trirutile nickel tantalate
functional: MS0
largest spin moment on one atom: 1.705 μB
measured: ordered moment = 1.93 μB (for Ni, at 2 K, by neutron diffraction, on a powder)